Simulation summary

Compound; Case; lab value; Functional; Remark; Calculated smallest direct gap [eV]
B20 iron monosilicide; +1.6% uniaxial strain along [001]; unstrained FeSi (cubic FeSi (B20), P213): smallest direct gap 0.07 eV (single crystal, 7 K, spectroscopic ellipsometry); HSE; doubtful: the step to a band edge, which was taken from another method's bands, may not hold here; 1.424